DFT results

Formula; Space group; observed; Method; Bulk modulus B0 [GPa]
Cu2Y2O5; Pm; -; r2SCAN+U; 102
AgCsI2; Cmcm; -; r2SCAN+rVV10; 18
Pt4NbTa; C2/m; -; r2SCAN; 270
SbBF8; Cmcm; -; r2SCAN+rVV10; 15
CuTmO2; P2/c; -; r2SCAN; 141
diiron phosphide; R-3m; Fe2P (P-62m): bulk modulus 165 GPa (powder); r2SCAN; 106
CoCaSi2; P21/m; -; r2SCAN; 111
Ga2Sc4YSrSi2S2; Pmmn; -; PBEsol; 86
SnHgCs2Se4; C2/c; -; r2SCAN+rVV10; 22
Mn3Rh4PdAgIn3; P4/nmm; -; r2SCAN; 141
Cs3ErAs2; Ia-3; -; r2SCAN; 25
Mg2PBr; Pna21; -; r2SCAN; 35
BaGe; Cmcm; -; r2SCAN; 32
α-molybdic oxide; -; -; r2SCAN+U; 74
Re2B3; P-3m1; -; PBEsol; 361
ScAuO2; P63/mmc; -; r2SCAN; 150
NdNaO2; I41/amd; -; r2SCAN; 93
Ca2Y2O5; R-3m; -; r2SCAN+rVV10; 132
Mo2Ta5C8; I4/mmm; -; r2SCAN; 298
Hf2N2Te; Immm; -; r2SCAN; 123
Ru5Ta4Sr; P4/mmm; -; r2SCAN; 168
ZnRh2Co; P4/mmm; -; r2SCAN; 207
La3BN3; P4/mmm; -; PBEsol; 127
BiZr2O2; I4/mmm; -; r2SCAN; 142